First-principles data

With r2SCAN, we obtain for Mn2FeNi [I-4m2] (remark: doubtful) a volume per atom of 12.9 Å³/atom.
Calculations on Al1 O1 Zr3 [Cmcm] with PBEsol yield a volume per atom of 16.8 Å³/atom.
Calculations on Hf2Pt3 [I4/mmm] with r²SCAN+D3(BJ) yield a volume per atom of 17.4 Å³/atom.
Calculations on I4 Na2 Sn1 [Cmmm] with r2SCAN yield a volume per atom of 38.6 Å³/atom.
With r2SCAN, we obtain for Ta2Nb3Ni [R-3m] a volume per atom of 17.1 Å³/atom.
With MACE-MPA-0+D3(BJ) (machine-learned potential), we obtain for Ag2 Cd1 S3 Se1 Si1 [Cm] a volume per atom of 22.8 Å³/atom.
Calculations on Ni3 Ti1 Zn2 [P4/mmm] with r2SCAN yield a volume per atom of 12.1 Å³/atom.
Calculations on Al1 Se8 W4 [F-43m] with PET-MAD-S 1.6 (machine-learned potential) yield a volume per atom of 20.6 Å³/atom.
Calculations on Co3 Ni1 [P6_3/mmc] with PET-OMat-S (machine-learned potential) yield a volume per atom of 10.8 Å³/atom.
Calculations on Ca2 Cl2 O1 [P-3m1] with MACE-MPA-0+D3(BJ) (machine-learned potential) yield a volume per atom of 20.7 Å³/atom.
With rVV10, we obtain for Bi1 Br1 S1 [P2_1/m] a volume per atom of 30.7 Å³/atom. When Bi1 Br1 S1 (Pnma) is measured, the volume is 26.00 Å³/atom (diffraction).
Calculations on Al3 Nb2 Ta1 W6 [Immm] with r2SCAN yield a volume per atom of 16.0 Å³/atom.